Computed values

Task: estimate the DFT (r2SCAN) result for Mg3Ru2 in P4132.
Answer: mean atomic volume 17 Å3/atom
Experiment gives it a volume of 16.63 Å³/atom (diffraction).

Task: estimate the DFT (r2SCAN) result for EuGa<sub>2</sub>Se<sub>4</sub> in Cccm.
Answer: crystal density 5.43 g/cm³, ΔE vs. competing phases -35 meV atom⁻¹ and cohesive energy (E<sub>coh</sub>) 3.77 eV/atom
As measured, EuGa2Se4 (orthorhombic, Fddd) has a density of 5.48 g/cm³ (X-ray density).